Calculated properties

ordered In0.75Ga0.25P0.5As0.5 [Amm2], neutral V_As (next to 4 In), simulation box of 32 atoms
functional: r²SCAN
computed widest band gap in the vicinity of the Fermi level: 0.492 eV
computed energy separation between the highest filled and lowest empty states: 0.000 eV

magnesium aluminum niobium oxide (Mg2AlNbO6) [R3]
functional: revPBE
computed widest band gap in the vicinity of the Fermi level: 3.804 eV
computed energy separation between the highest filled and lowest empty states: 3.804 eV

GeSi11 [P3m1]
functional: HSE
computed widest band gap in the vicinity of the Fermi level: 0.984 eV
computed energy separation between the highest filled and lowest empty states: 0.984 eV

GaAlAs2 [P1]
functional: HSE
computed widest band gap in the vicinity of the Fermi level: 1.842 eV
computed energy separation between the highest filled and lowest empty states: 1.842 eV

scheelite lanthanum niobate, Sn_Nb, 1 in every 4 substituted
functional: HSEsol
computed widest band gap in the vicinity of the Fermi level: 5.093 eV
computed energy separation between the highest filled and lowest empty states: 0.000 eV
total magnetic moment per cell: 1 μB
maximum spin magnetic moment on a single atom: 0.139 μB
experiment: undoped LaNbO4 (monoclinic fergusonite, C2/c): band gap 4.35 eV (powder, UV-vis diffuse reflectance)

Cd3Se2Te [Cmc2_1], neutral V_Te, simulation box of 36 atoms
functional: PBEsol+D3(BJ)
computed widest band gap in the vicinity of the Fermi level: 1.213 eV
computed energy separation between the highest filled and lowest empty states: 1.213 eV

yttrium scandium oxide (Y3ScO6) [R3], Hf_Y (site 2 of 3), 1 in every 9 substituted
functional: PW91
computed widest band gap in the vicinity of the Fermi level: 4.312 eV
computed energy separation between the highest filled and lowest empty states: 0.000 eV

cubic BaF2 [Fm-3m], Y substituting for Ba, 1 in 8
functional: AM05
computed widest band gap in the vicinity of the Fermi level: 6.134 eV
computed energy separation between the highest filled and lowest empty states: 0.000 eV
experiment: undoped BaF2 (Fm-3m): band gap 10.5 eV

AgBiMo2O8 [I-4], Na substituting for Ag, 1 in 4
functional: GGA-PBEsol
computed widest band gap in the vicinity of the Fermi level: 2.040 eV
computed energy separation between the highest filled and lowest empty states: 2.040 eV

ordered Hf0.75Zr0.25Se2 [P-3m1]
functional: GGA-PBE
computed widest band gap in the vicinity of the Fermi level: 0.246 eV
computed energy separation between the highest filled and lowest empty states: 0.246 eV

barium hafnium sulfide [Pm-3m]
functional: GGA-PBE
computed widest band gap in the vicinity of the Fermi level: 0.717 eV
computed energy separation between the highest filled and lowest empty states: 0.717 eV

Zr3Si3N8 [R3]
functional: GGA-PBE
computed widest band gap in the vicinity of the Fermi level: 2.510 eV
computed energy separation between the highest filled and lowest empty states: 2.510 eV

scandium lead niobium oxide (ScPb2NbO6) [Amm2]
functional: HSE
computed widest band gap in the vicinity of the Fermi level: 3.890 eV
computed energy separation between the highest filled and lowest empty states: 3.890 eV
experiment: ScPb2NbO6 (alloy, Pm-3m): band gap 3.2 eV (optical absorption edge)

HfSnS4 [P-3m1], neutral Hf vacancy, 24-atom cell
functional: PBE+D3(BJ)
remark: doubtful: the moment doesn't fit the electron count, so bands are partly filled on this k-mesh
computed widest band gap in the vicinity of the Fermi level: 0.657 eV
computed energy separation between the highest filled and lowest empty states: 0.000 eV

boron nitride, nanosheet
functional: LDA
computed widest band gap in the vicinity of the Fermi level: 4.556 eV
computed energy separation between the highest filled and lowest empty states: 4.556 eV

indium monotelluride, neutral V_Te in a sheet, simulation box of 36 atoms
functional: HSE06+D3(BJ)
computed widest band gap in the vicinity of the Fermi level: 1.093 eV
computed energy separation between the highest filled and lowest empty states: 1.093 eV